Simulation summary

PBEsol run on Pd2SiGe (Pmc21) finished: density of states within about 0.4 eV of the Fermi level = 0.261 states/eV per atom, energy of mixing from PdGe and PdSi in the Pnma structure = 12.12 meV/atom
r2SCAN run on orthorhombic LiHS (Pmc21, No. 26), Li_i^0, periodic cell with 24 atoms finished: largest shift of a host atom = 0.754 Å
r2SCAN run on orthorhombic intermetallic Ti2GaAl (Cmmm, No. 65) finished: density of states within about 0.4 eV of the Fermi level = 0.731 states/eV per atom
LDA run on perovskite YCrO3 (remark: not the ground state) finished: largest spin moment on one atom = 2.902 μB; vs expt.: ordered moment = 2.45 μB (for Cr, at 12 K, by neutron diffraction, on a powder)
SevenNet-l3i5 (machine-learned potential) run on rhombohedral intermetallic Fe3Ni4 (R3m, No. 160) finished: elastic constant C44 = 65.68 GPa
r2SCAN run on Hf2SSe2Te (P3m1), Br substituting for Te, 25% Br (remark: doubtful) finished: density of states within about 0.4 eV of the Fermi level = 0.189 states/eV per atom
r2SCAN run on (0 0 1) orthorhombic perovskite NaMgF3 surface, 8.0 Å slab finished: ionization energy = 8.4 eV
PBEsol run on orthorhombic Ta2O5 (tantalum oxide) (Cmmm, No. 65), (0 1 0) surface, 13.1 Å slab finished: theoretical smallest direct gap = 1.728 eV; vs expt.: bulk Ta2O5 (Amm2): band gap = 4.0 eV (powder, diffuse reflectance)
PBEsol run on rhombohedral Ga2PSb (R3m, No. 160), V_Ga^0 (next to 1 P and 3 Sb), periodic cell with 32 atoms finished: mean outward shift of the defect site's first shell of neighbours = -0.366 Å, largest shift of a host atom = 0.423 Å
PBEsol run on (0 1 0) orthorhombic intermetallic TiPtCuAl3 surface (Amm2, No. 38), 7.4 Å slab finished: mean distance to the nearest neighbour = 2.576 Å, distance between the film's outermost nuclei = 5.707 Å, shortest distance between two atoms = 2.504 Å
LDA run on orthorhombic AlGa3P2As2 (Fmm2, No. 42) finished: energy of formation = -0.4 eV/atom
PBEsol run on LiS (P63/mmc) finished: volume = 16 Å³/atom